Lattice constant a: theory against experiment

U2Ir2In (P4/mbm). Calculations give 7.599 Å with PBEsol. Measurements give 7.596 Å (X-ray diffraction).

MnPSe3 (R-3). Calculations give 6.406 Å with HSE06, 6.27 Å with PBEsol and 6.405 Å with PBE0. Experiment gives 6.387 Å (rhombohedral layered van der Waals, hexagonal setting, diffraction), 6.38 Å, 6.394 Å (100 K) and 6.38 Å (295 K, powder X-ray diffraction).

NpCr2Ge2 (I4/mmm). Calculations give 3.886 Å with PBEsol. In the lab it is 3.909 Å (ThCr2Si2 type).

UCoAl (P-62m). Calculations give 6.441 Å with PBEsol. In the lab it is 6.686 Å (Fe2P type) and 6.677 Å (Fe2P type).

Th2Ga (I4/mcm). Calculations give 7.539 Å with r2SCAN. In the lab it is 7.481 Å (diffraction) and 7.471 Å (CuAl2 type).

YbAu2Si2 (I4/mmm). Calculations give 4.286 Å with r2SCAN. Measurements give 4.287 Å (ThCr2Si2 type, X-ray powder diffraction).

Sc5Si3 (P63/mcm). Calculations give 7.865 Å with PBE0, 7.896 Å with PBE and 7.862 Å with HSE06. Measurements give 7.861 Å (Mn5Si3 type).

Sr2CuTeO6 (I4/m). Calculations give 5.424 Å with r2SCAN, 5.41 Å with PBEsol and 5.471 Å with PBE. Experiment gives 5.432 Å (powder XRD) and 5.431 Å (diffraction).

KLuS2 (R-3m). Calculations give 3.976 Å with PBE, 3.912 Å with PBEsol and 3.956 Å with r2SCAN. Experiment gives 3.949 Å (X-ray diffraction).

MnV2O4 (Fd-3m). Calculations give 8.51 Å with PBE0, 8.337 Å with PBEsol and 8.471 Å with r2SCAN. Experiment gives 8.518 Å (cubic spinel, 298 K).

TaPbS2 (P63/mmc). Calculations give 3.366 Å with r2SCAN, 3.373 Å with PBE and 3.323 Å with PBEsol. Experiment gives 3.3 Å (hexagonal) and 3.32 Å (hexagonal).

LiCaAlF6 (P-31c). Calculations give 5.003 Å with PBEsol, 5.018 Å with HSE06 and 4.9 Å with LDA. In the lab it is 5.007 Å (diffraction).